Simulation summary

| Crystal | Space group | System | Method | Remark | Result | measured |
|---|---|---|---|---|---|---|
| cubic CaRh2O4 | #227 | - | PBE | - | average volume per atom 12.9 Å³ per atom | CaRh2O4 (Pnma): volume 10.48 Å³/atom (diffraction) |
| trigonal Al4Te2SeS | #156 | biaxially strained by -1.6% in the (0001) plane | r2SCAN+D3(BJ) | - | calculated E_gap 1.02 eV | - |
| B2 ruthenium monosilicide | - | uniaxially strained by -1.5% along [001] | PBEsol | - | mass density 8.735 g/cm^3; mean nearest-neighbour (NN) spacing 2.517 angstrom; shortest bond length from Si to its first coordination sphere 2.517 angstrom; longest Si bond length in the first coordination shell 2.517 angstrom; average Poisson strain 0.338 % | unstrained RuSi (β, B2, Pm-3m): density 8.5 g/cm³ |
| cubic sodium iodide (NaI) | #225 | - | revPBE+D3(BJ) | - | calculated E_gap 3.99 eV | band gap 5.8 eV |
| sulvanite-type copper niobium sulfide | - | - | PBEsol | without LO-TO splitting | highest optical phonon frequency at Γ 431 cm⁻¹ | highest zone-centre phonon 440 cm⁻¹ (infrared reflectivity) |
| Hg3Se2Te | Imm2 | - | SevenNet-l3i5 (machine-learned potential) | without LO-TO splitting | highest optical phonon frequency at Γ 158 cm⁻¹ | - |
| YAlO3 | R32 | - | PBEsol | - | heat of formation -3.24 eV atom⁻¹ | YAlO3 (perovskite, Pnma): formation enthalpy -1813.4 kJ/mol (298 K) |
| tetragonal ordered Cs0.5Rb0.5 | #123 | biaxially strained by +3% in the (100) plane | PBE | - | unit-cell edge length c 7.567 angstrom; mass density 1.675 g/cm^3; mean nearest-neighbour (NN) spacing 5.238 angstrom; shortest bond length from Rb to its first coordination sphere 5.238 angstrom; longest Rb bond length in the first coordination shell 5.463 angstrom; strain along the (100) plane normal -1.237 % | - |